First-principles data

Al4U (Imma) was studied in DFT (PBEsol) (remark: not the ground state), where its lattice parameter a equals 4.345 Å, its lattice parameter b equals 6.117 Å, its lattice parameter c equals 13.69 Å, its ρ_calc equals 6.318 g cm⁻³, its average nearest-neighbour interatomic distance equals 2.746 Å and its minimum distance between any two atoms equals 2.587 Å. In the lab, Al4U (Imma) shows a = 4.41, b = 6.27, c = 13.71 Å (Weissenberg X-ray photographs, on the paper's own axes) and a density of 6 g/cm³ (293 K).

Within r2SCAN meta-GGA, a Li atom occupying an Ag lattice site (Li_Ag) in AlAgTe2 (I-42d) (1/8 substitution) is found to have a lattice parameter a of 6.378 Å, a lattice parameter c of 12.06 Å, an average bond length at the dopant site (4 nearest neighbors) of 2.761 Å and a ΔV/V (per-atom volumes) of -0.252 %.

VTi3Si2Ge2 (Pmmm) was studied in r2SCAN meta-GGA, where its lattice parameter a equals 3.580 Å, its lattice parameter b equals 4.431 Å and its lattice parameter c equals 7.465 Å.

beta-SrHN was studied in r2SCAN meta-GGA, where its lattice parameter a equals 7.534 Å, its lattice parameter b equals 3.946 Å, its lattice parameter c equals 5.596 Å, its ρ_calc equals 4.098 g cm⁻³, its average nearest-neighbour interatomic distance equals 1.529 Å and its minimum distance between any two atoms equals 1.030 Å.

TaCrAlC (P-6m2) was studied in DFT (PBEsol), where its lattice parameter a equals 2.976 Å and its lattice parameter c equals 13.14 Å.

A Cd atom occupying a Ga lattice site (Cd_Ga) (4-fold site) in Al4Ga2N3P3 (Cm) (1/4 substitution) was studied in r2SCAN meta-GGA, where its lattice parameter a equals 18.57 Å, its lattice parameter b equals 3.442 Å, its lattice parameter c equals 5.770 Å, its average bond length at the dopant site (2 nearest neighbors) equals 2.244 Å and its ΔV/V (per-atom volumes) equals 2.049 %.

Fe substituting for Cr in VCr2AlB4 (Pmmm) (1 in 8) was studied in r2SCAN meta-GGA, where its lattice parameter a equals 2.937 Å, its lattice parameter b equals 2.930 Å, its lattice parameter c equals 8.053 Å, its average bond length at the dopant site (6 nearest neighbors) equals 2.160 Å and its ΔV/V (per-atom volumes) equals -0.537 %.

Within r2SCAN meta-GGA, Sb substituting for Te in InBiTe (Pnma) (25% Sb) is found to have a lattice parameter a of 17.12 Å, a lattice parameter b of 4.376 Å, a lattice parameter c of 5.664 Å, an average bond length at the dopant site (3 nearest neighbors) of 2.870 Å and a ΔV/V (per-atom volumes) of -2.045 %.

MgSc2Au4Al (R-3m) was studied in r2SCAN meta-GGA, where its lattice parameter a equals 4.670 Å and its lattice parameter c equals 22.82 Å.

Within r2SCAN meta-GGA, Zn2Pd3Ti (P4/mmm) is found to have a lattice parameter a of 2.879 Å, a lattice parameter c of 10.44 Å, a ρ_calc of 9.554 g cm⁻³, an average nearest-neighbour interatomic distance of 2.658 Å and a minimum distance between any two atoms of 2.634 Å.

Within DFT (PBEsol), a Re atom occupying a Co lattice site (Re_Co) in Co2Ta (Fd-3m) (1/16 substitution) is found to have a lattice parameter a of 6.689 Å, an average bond length at the dopant site (6 nearest neighbors) of 2.395 Å and a ΔV/V (per-atom volumes) of 2.065 %.

A Cd atom occupying a La lattice site (Cd_La) (site 2 of 2) in W2La2O9 (P-1) (1/4 substitution) was studied in r2SCAN meta-GGA, where its lattice parameter a equals 6.993 Å, its lattice parameter b equals 7.281 Å, its lattice parameter c equals 7.315 Å, its average bond length at the dopant site (9 nearest neighbors) equals 2.610 Å and its ΔV/V (per-atom volumes) equals -0.549 %.

Within r2SCAN meta-GGA, Ti4TaC5 (I4/m) is found to have a lattice parameter a of 6.889 Å, a lattice parameter c of 4.360 Å, a ρ_calc of 6.942 g cm⁻³, an average nearest-neighbour interatomic distance of 2.164 Å and a minimum distance between any two atoms of 2.160 Å.

Within r2SCAN meta-GGA, Sr3SSe2 (Immm) is found to have a lattice parameter a of 4.381 Å, a lattice parameter b of 6.207 Å and a lattice parameter c of 13.16 Å.

Within r2SCAN meta-GGA, a Li atom occupying an Ag lattice site (Li_Ag) in Ag6Sr2Ba (P6/mmm) (1/18 substitution) is found to have a lattice parameter a of 8.279 Å, a lattice parameter c of 4.215 Å, an average bond length at the dopant site (3 nearest neighbors) of 2.689 Å and a ΔV/V (per-atom volumes) of 0.302 %.

TlCu2BiCl6 (R-3) was studied in r2SCAN meta-GGA, where its lattice parameter a equals 6.909 Å and its lattice parameter c equals 21.45 Å.